DFT (PBEsol) predicts that Pd9 Re1 in P-6m2 (fixed ReRu<sub>9</sub> cell) has a density of states within about 0.2 eV of the Fermi level of 1.674 states/eV per atom.
DFT (PBE) gives Os3Si in Fm-3m a calculated band gap of 0.00 eV.
HSE06@PBE gives B1 sodium bromide (+2.4% equibiaxial strain in (001)) a calculated band gap of 5.05 eV. In experiments on unstrained NaBr (Fm-3m), the band gap is 7.4 eV.
DFT-LDA gives Co4 Hf1 Si4 Zr1 in Cmmm a calculated band gap of 0.00 eV.
DFT (PBE) predicts that Zn4InScO7 in P63/mmc (on the lattice of Zn4InGaO7) has a mean electron mass of 0.22 m_e.
DFT (PBE) gives Nb4 Ni3 P8 in P-4m2 a volume of 14.1 Å³/atom.
DFT (PBEsol) predicts that Co2 Ni1 Ru1 Si8 in Cmmm (under 5 GPa pressure) has a lattice constant a of 7.534 Å, a lattice constant b of 10.89 Å, a lattice constant c of 3.753 Å, a density of 5.419 g/cm³, a mean distance to the nearest neighbour of 2.292 Å and a shortest distance from Si to its first shell of neighbours of 2.261 Å.
WC predicts that C3 Ge2 Si5 in P3m1 has a volume of 13.8 Å³/atom.
r2SCAN meta-GGA gives Rh1 W1 in Pm-3m (remark: doubtful: the cell isn't fully relaxed) a calculated band gap of 0.00 eV. Measurements on Rh1 W1 (phase not stated) find a band gap of 0 eV (a metal, no gap).
HSE03 predicts that Mg1 O4 Pb3 in P4/mmm (remark: doubtful: the step to a band edge, which was taken from another method's bands, may not hold here) has a calculated band gap of 0.00 eV.
DFT (PBEsol) gives Fe1 Mn1 Pd1 Pt1 in Pmmm (under 2.5 GPa pressure) a longest distance from Fe to its first shell of neighbours of 2.702 Å and a change in volume of -1.256 %.
MACE-MPA-0 (machine-learned potential) gives Ca1 Hf1 O8 Ta2 in P2 a shear modulus (Hill average) of 55.23 GPa, a Young's modulus (Hill average) of 147.0 GPa, a Poisson's ratio (Hill average) of 0.331, a longitudinal speed of sound in a polycrystal of 5.324 km/s, a transverse speed of sound in a polycrystal of 2.679 km/s and an elastic Debye temperature of 382.9 K.
DFT (PBE) gives Si3 V2 Zr3 in Cmcm a lattice constant a of 3.616 Å, a lattice constant b of 11.33 Å and a lattice constant c of 13.27 Å.
DFT (PBEsol) gives Ba3ZrTi2O9 in P4mm (-1% biaxial strain in the (001) plane) a volume of 13.2 Å³/atom.
DFT (PBEsol) gives In2Al2AsSb3 in Imm2 (at 0.5 GPa) a density of states within about 0.2 eV of the Fermi level of 0.474 states/eV per atom.
MACE-MPA-0 (machine-learned potential) predicts that La2ScAlO6 in C2/m (+1.5% biaxial strain in the (100) plane) has a volume of 12.5 Å³/atom.
DFT (PBEsol) gives rhombohedral barium titanium oxide in R3m (uniaxial strain ε = -0.8% along [0001]) an energy relative to the unstrained cell of 0.709 meV/atom and a uniaxial stress, positive in tension of -1.972 GPa.
TPSS gives Hf4Ti2C3N3 in Pm (+6.75% shear strain between [001] and [010]) a density of states within about 0.4 eV of the Fermi level of 0.266 states/eV per atom.
DFT (PBEsol) predicts that SiSn in P63mc has a density of 4.538 g/cm³, a mean distance to the nearest neighbour of 2.590 Å, a lattice constant a of 4.222 Å, a lattice constant c of 6.960 Å and a shortest distance from Sn to another atom of 2.590 Å.
MACE-MPA-0 (machine-learned potential) gives 2H-Si<sub>0.5</sub>Ge<sub>0.5</sub> (+1.2% equibiaxial strain in (0001)) (remark: without LO-TO splitting) a top optical phonon of 307 cm-1. In the lab, Si0.5Ge0.5 (diamond-type random alloy, Fd-3m) shows a highest zone-centre phonon of 490 cm⁻¹ (film, 300 K, Raman scattering).
DFT (PBE) gives ordered Sc<sub>0.5</sub>In<sub>0.5</sub>N in Pmm2 (remark: doubtful) a hole mass (harmonic mean over directions) of 0.491 m_e.
DFT-LDA predicts that rocksalt indium(III) antimonide in Fm-3m (+1.5% equibiaxial strain in (001)) has a density of states within about 0.2 eV of the Fermi level of 0.603 states/eV per atom, a mean Fermi velocity of 10.29 10⁵ m/s and a mean in-plane stress, positive in tension of 1.866 GPa.
r2SCAN+rVV10 predicts that N3 Ti2 Zr1 in Immm (-0.5% equibiaxial strain in (001)) has a calculated band gap of 0.00 eV.
PET-OMat-S (machine-learned potential) gives Mg3SiGe2N6 in P31c a bulk modulus of 133 GPa.
DFT (PBEsol) gives Ge1 O8 Si2 Sn1 in P3m1 an energy of formation of -2.01 eV/atom.
GFN1-xTB (tight binding) predicts that SnSi5C6 in C2 has a lowest optical phonon at the zone centre (negative if imaginary) of 168.8 cm⁻¹.
DFT (PBE) gives As2 Au1 Mn2 Ni1 in R3m a density of states within about 0.2 eV of the Fermi level of 0.253 states/eV per atom, a spin polarisation near the Fermi level of 59.26 % and a largest spin moment on one atom of 4.028 μB.
r2SCAN+rVV10 gives Ge1 S4 Sb2 in R3m (uniaxial strain ε = -1% along [0001]) an energy relative to the unstrained cell of 0.210 meV/atom and a uniaxial stress, positive in tension of -0.285 GPa.
DFT (PBE) gives Cr1 Li2 O4 V1 in C2/m (uniaxial strain ε = +1.5% along [001]) a net moment of 0.00 μB/atom.
DFT-LDA predicts that Ni4InGa in P-6m2 has an energy of formation of -0.18 eV/atom.
DFT (PBE) gives δ-Al<sub>3</sub>Ni<sub>2</sub> a volume of 13.9 Å³/atom.
r2SCAN meta-GGA gives Cd2 Mg1 O4 Zn1 in P3m1 a hole mass (harmonic mean over directions) of 0.586 m_e.